Computed values

Q: What does PBEsol+D3 give for ordered InP0.5As0.5 (Cm)?
A: The calculated ε(lowest unoccupied) − ε(highest occupied) is 0.116 eV.

Task: estimate the HISS result for CoOsF6(11-20) surface (R-3) (7.8 Å film).
Answer: calculated bandgap energy 3.24 eV

Task: estimate the rVV10 result for ordered BiOBr0.5I0.5 (P4mm).
Answer: elastic stiffness coefficient c13 21.78 GPa, elastic stiffness coefficient c33 32.57 GPa, elastic stiffness coefficient c44 14.83 GPa and VRH Poisson's ratio 0.265

Task: estimate the PBEsol result for Sr3SSe2 (Immm).
Answer: calculated largest eigenvalue gap in the neighborhood of the Fermi level 2.058 eV and calculated ε(lowest unoccupied) − ε(highest occupied) 2.058 eV

Task: estimate the HSE06 result for Pb substituting for Ti in Ba2TiNbO6 (Fm-3m) (1 in 4).
Answer: electronic density of states near the Fermi level (within about 0.4 eV) 0.104 states/eV per atom

Task: estimate the PBEsol result for the (11-20) surface of Cd2ZnSSe2 (P3m1) (8.3 Å film).
Answer: calculated minimum vertical band gap 1.619 eV

Q: What does r2SCAN give for YScO2 (R-3m)?
A: The lattice parameter along the a axis is 3.558 Å, the lattice constant c is 18.29 Å, the volumetric mass density is 4.122 g/cm3, the avg. NN distance r_NN is 2.085 Å and the minimum distance between any two atoms is 2.014 Å.

Q: What does N12 give for the Pb_In defect in La2InGe2 (P4/mbm) (1 in 6) (remark: doubtful: it includes the strain energy of another functional's geometry)?
A: The substitutional energy is 0.10 eV.

Task: estimate the r2SCAN result for Y5Rh2Sn (Fmmm).
Answer: lattice parameter along the a axis 10.99 Å, lattice constant b 10.99 Å and lattice constant c 13.45 Å

Q: What does r2SCAN give for the H_O defect (site 1 of 4) in Zn2Si3O8 (C2/m) (1 in 24)?
A: The net magnetic moment of the simulation cell (spin only) is 1 μ_B and the largest single-site spin moment (m_max) is 0.074 μ_B.

Task: estimate the WC result for ZrRuIn(110) surface (Cmcm) (8.1 Å film).
Answer: electronic density of states near the Fermi level (within about 0.2 eV) 0.666 states/eV per atom

Task: estimate the r2SCAN+rVV10 result for tungsten trioxide (WO3) (P6_3/mcm).
Answer: formation energy from the elements -2.30 eV/atom
In experiments on WO3 (P21/c), the formation enthalpy is -842.9 kJ/mol.